First-principles data

formula  space group  functional  result  measured
rhombohedral SrPbO2  No. 166  HSE06  calculated min. direct gap 2.56 eV  -
LiCaP  Pnma  r2SCAN+rVV10  ρ 2.29 g cm⁻³; formation energy with respect to competing phases -88 meV/atom; cohesive energy E_c 3.67 eV atom⁻¹  -
tetragonal Li2PdAg2  No. 123  r2SCAN  ρ 7.51 g cm⁻³; formation energy with respect to competing phases 11 meV/atom; cohesive energy E_c 2.84 eV atom⁻¹; electronic density of states at the Fermi level N(E_F) 0.23 per eV per atom  -
orthorhombic ErSc3O6  No. 54  PBEsol  E_form -3.65 eV atom⁻¹  -
rocksalt NbC  No. 225  r2SCAN  photon-energy span of the hyperbolic band 0.00 eV; chroma 10; CIELAB lightness 71; a* 1; b* color value (+ yellow, − blue) 10; minimum plasma energy over polarizations 7.66 eV  -
FrAl3O5  C2/c  r2SCAN  E_form -2.99 eV atom⁻¹  -
orthorhombic InBr  No. 63  DD-r2SCANH with spin-orbit coupling  calculated band-gap energy 1.52 eV  band gap 2.13 eV (single crystal, 2 K, wavelength-modulated absorption)
monoclinic LiTeF5  No. 5  LDA  E_form -2.54 eV atom⁻¹  -
PaCo2  Fd-3m  r2SCAN  cell volume per atom 14.1 A^3/atom  -
rhombohedral AgTaO3  No. 167  r2SCAN, averaged at 300 K  avg. m_h* 2.67 m0  -
monoclinic Ag3TeI  No. 9  r2SCAN+rVV10  cell volume per atom 26.4 A^3/atom  -
perite PbBiO2Cl  -  HSE06  calculated min. direct gap 3.17 eV; ρ 8.08 g cm⁻³; formation energy with respect to competing phases -51 meV/atom  optical gap 2.45 eV (at an unstated temperature, by diffuse reflectance, on a powder), density 8.24 g/cm³ (perite, X-ray cell)
hexagonal CsKHfCl6  No. 186  r2SCAN  ω_max(Γ) without LO-TO splitting 332 cm^-1; phonon frequency ω of the strongest Raman-active mode with 120 < ω < 400 cm⁻¹ 332 cm^-1; differential Raman cross-section per unit volume of the most intense peak between 120 and 400 cm⁻¹ 95.8 10⁻⁹ per cm and steradian; differential Raman cross-section per unit volume summed over all non-LO lines between 120 and 400 cm⁻¹ 282.7 10⁻⁹ per cm and steradian; Raman area ratio A_peak/A_total (strongest peak within 120–400 cm⁻¹ over full spectrum) 32 %  -
defect chalcopyrite HgGa2S4  -  HSE06  calculated band-gap energy 2.66 eV  band gap 2.84 eV (300 K, same data interpreted as direct gap, unpolarized, optical measurements)
tetragonal CaThV2O8  No. 119  r2SCAN  ρ 4.90 g cm⁻³; formation energy with respect to competing phases -64 meV/atom; cohesive energy E_c 6.58 eV atom⁻¹  -
Ca2ThHfAs4  P2/m  r2SCAN+rVV10  net magnetic moment μ 0.00 μB per atom  -